orthorhombic thulium orthoferrite was studied in HSE06, where its volume per atom equals 10.9 Å³/atom. Experiment gives it a volume of 11.10 Å³/atom (diffraction).
Within HSE06, TlLa2CuSe4 (space group Cmcm) is found to have a calculated direct band gap of 1.98 eV.
Li3Fe2SnO6 (space group P-1) was studied in r2SCAN+U, where its calculated direct band gap equals 1.25 eV.
PtSrP (space group P-6m2, hexagonal) was studied in r2SCAN+rVV10, where its calculated band gap E_g equals 0.00 eV.
Within GGA-PBE, Nd2Li2CS2 (space group R-3m, rhombohedral) (remark: 4f moments left out) is found to have a net magnetization of 0.00 μB per atom.
Within HSE06, CsCu2As (space group I41/amd) is found to have a calculated band gap E_g of 2.03 eV.
Within GGA-PBE, chalcopyrite BeSiAs2 is found to have a net magnetization of 0.00 μB per atom.
UNTe (space group P4/nmm) was studied in r2SCAN+rVV10, where its min(E_non-FM) − E_FM equals 21 meV per magnetic atom.
lithium aluminum disulfide (space group P41212, tetragonal) was studied in r²SCAN, where its volume per atom equals 20.5 Å³/atom.
Sn2PbBa2S5 (space group P-1, triclinic) was studied in r2SCAN+rVV10, where its calculated density equals 5.30 g/cm^3 and its crystal binding energy relative to isolated atoms equals 4.31 eV/atom.
Mn3CuNaSe4 (space group Pmm2, orthorhombic) was studied in r²SCAN, where its enthalpy of formation equals -0.87 eV/atom.
PNH2Br3 (space group P1, triclinic) was studied in r2SCAN+D4, where its volume per atom equals 21.1 Å³/atom.
Co8Fe4Ti3 (space group Pm-3m, cubic) was studied in r²SCAN, where its volume per atom equals 12.6 Å³/atom.
CrInSe2 (space group P63/mmc, hexagonal) was studied in r²SCAN (remark: the magnetic order is undecided), where its max. atomic moment equals 3.02 Bohr magnetons, its magnetic polarization J equals 0.39 T, its magnitude of the spin polarisation P at the Fermi energy equals 87 % and its min(E_non-FM) − E_FM equals 9 meV per magnetic atom.
Within r²SCAN, Ca2GaTaO6 (space group P21/c) is found to have a volume per atom of 11.5 Å³/atom.
dipotassium hexafluororhenate (space group P-3m1, trigonal) was studied in r2SCAN+rVV10, where its modulus of elasticity in shear equals 20 GPa and its tensile modulus equals 51 GPa.
MoK2Br6 (space group P4/mnc, tetragonal) was studied in r2SCAN+rVV10, where its enthalpy of formation equals -1.30 eV/atom.
Within r2SCAN+U, V2P2O8F3 (space group I4mm, tetragonal) is found to have an enthalpy of formation of -2.51 eV/atom.
Within r2SCAN+rVV10, ZrOTe (space group P213) is found to have a B_0 of 121 GPa.
Within r2SCAN+rVV10, In2Na2GeSe6 (space group Cc, monoclinic) is found to have a calculated density of 4.37 g/cm^3, a decomposition energy ΔE_d (compound minus competing phases) of -3 meV/atom and a crystal binding energy relative to isolated atoms of 3.35 eV/atom. In experiments on In2Na2GeSe6 (Cc), the density is 4.38 g/cm³ (monoclinic, calculated from X-ray cell).
TlCdO2Cl (space group C2/m) was studied in HSE06, where its calculated band gap E_g equals 1.21 eV.
Within r2SCAN+rVV10, RuCa2O3Cl (space group Cmcm, orthorhombic) is found to have a volume per atom of 15.0 Å³/atom.
Within GGA-PBE, Pd3Th (space group Pm-3m, cubic) is found to have a net magnetization of 0.00 μB per atom.
UAsN (space group P4/nmm) was studied in r²SCAN, where its enthalpy of formation equals -1.19 eV/atom.